At the PET-MAD-S 1.6 (machine-learned potential) level, Cu2HgTiTe4 in I-42m shows a volume of 29.0 Å³ per atom. At the PET-MAD-S 1.6 (machine-learned potential) level, molybdenum diphosphide in Cmc2₁, no. 36 shows a volume of 14.8 Å³ per atom. According to PBEsol, intermetallic SrFePbBi in I4/mmm, no. 139 has a volume of 27.1 Å³ per atom. At the PET-OMAD-S (machine-learned potential) level, InSbS₄ in Cmmm, no. 65 (at 2 GPa) shows a volume of 22.7 Å³ per atom. At the PBEsol level, PtPd₃Ge₄ (platinum palladium germanide) in Pm, no. 6 (-3% biaxial strain in the (001) plane) shows a volume of 15.6 Å³ per atom. At the PBEsol level, GeSi₂O₆ in C222, no. 21 (+3% uniaxial strain along [001]) shows a volume of 14.7 Å³ per atom. According to PBE, tantalum carbide in P6₃/mmc, no. 194 has a volume of 13.1 Å³ per atom. Experimentally, TaC (Fm-3m) has a volume of 11.04 Å³/atom (diffraction). At the MACE-MPA-0+D3(BJ) (machine-learned potential) level, InGa₂As₃ (indium gallium arsenide) in C222, no. 21 shows a volume of 24.8 Å³ per atom. According to LDA, Zr₃Ag₄Ge₂ (zirconium silver germanide) in P6̄2m, no. 189 (-3% biaxial strain in the (0001) plane) has a volume of 17.2 Å³ per atom. At the PBE level, ZrGeO4 in I-4m2 (+4.5% biaxial strain in the (110) plane) shows a volume of 13.5 Å³ per atom. As measured, unstrained ZrGeO4 (I41/a) has a volume of 10.41 Å³/atom (diffraction). According to LDA, NiFe in Pm-3m has a volume of 10.6 Å³ per atom. Experimentally, NiFe (P4/mmm) has a volume of 11.49 Å³/atom (diffraction). According to LDA, ordered Ge₀.₅Si₀.₅N in R3m, no. 160 (+2% biaxial strain in the (0001) plane) has a volume of 13.4 Å³ per atom. According to r2SCAN, CaZn3O4 in Amm2 has a volume of 13.7 Å³ per atom. At the PBEsol level, LiLu2Pt in Fm-3m (+0.8% uniaxial strain along [001]) shows a volume of 19.7 Å³ per atom. At the PBE level, CdZn₅O₆ (cadmium zinc oxide) in Cm, no. 8 (-3% biaxial strain in the (010) plane) shows a volume of 12.7 Å³ per atom. According to MACE-MPA-0 (machine-learned potential), ordered Hf₀.₂₅Ti₀.₇₅Si in Pmmm, no. 47 (-2.25% uniaxial strain along [001]) has a volume of 15.3 Å³ per atom. At the r2SCAN level, ZrWO₅ (zirconium tungsten oxide) in I4mm, no. 107 (at 20 GPa) shows a volume of 13.8 Å³ per atom. According to PBE, Y₆TaNbO₁₄ (yttrium tantalum niobium oxide) in C2/m, no. 12 (-0.75% biaxial strain in the (010) plane) has a volume of 13.3 Å³ per atom. At the PBEsol level, intermetallic CdIn in Pmmn, no. 59 (-1.5% biaxial strain in the (001) plane) shows a volume of 22.8 Å³ per atom. At the PET-OMat-S (machine-learned potential) level, NaKH₂S₂ in Pccm, no. 49 (remark: doubtful: it relaxed to a cell whose proportions differ from the given one's by over 8%) shows a volume of 25.9 Å³ per atom. According to PET-OMat-S+D3(BJ) (machine-learned potential), Ga₆AlP₇ (gallium aluminum phosphide) in R3m, no. 160 has a volume of 20.2 Å³ per atom. According to LDA, Sc2AlN3 in Immm (-1.5% biaxial strain in the (001) plane) has a volume of 9.8 Å³ per atom. At the PET-OMAD-S (machine-learned potential) level, HfTiSiGe in Pmm2, no. 25 shows a volume of 16.4 Å³ per atom. According to MACE-MPA-0+D3(BJ) (machine-learned potential), ZnSnO2 in P4/nmm has a volume of 14.9 Å³ per atom.